Calculated properties

Crystal, Symmetry, lab value, Theory, Incompressibility [GPa]
Ca2TaMoO6, #11, -, r2SCAN+U, 172
Sc2Zn3Ga3, #47, -, r2SCAN meta-GGA, 89
Zr3IrN, #63, -, r2SCAN meta-GGA, 184
laitakarite (Bi4Se2S), -, -, r2SCAN+D4, 34
K2Pb2O3, #199, -, r2SCAN meta-GGA, 24
Ta4Mo, I4/mmm, -, r2SCAN meta-GGA, 215
CaRh6B4, #191, -, r2SCAN meta-GGA, 198
Fe3Pt4Cu, #123, -, r2SCAN meta-GGA, 216
Ba3Lu2O7, I4/mmm, -, r2SCAN meta-GGA, 102
CsCl-type MgRh, -, -, r2SCAN meta-GGA, 129
Th3Cd2C, #213, -, r2SCAN meta-GGA, 83
BaOsSi, #129, -, DFT (PBEsol), 18
Ba2YGaTe5, #36, -, r2SCAN+rVV10, 33
Hg2ZnS3, #44, -, r2SCAN+rVV10, 68
infinite-layer CaCuO2, -, bulk modulus 96 GPa, r2SCAN meta-GGA, 137
Pr2AgSi3, #44, -, r2SCAN meta-GGA, 92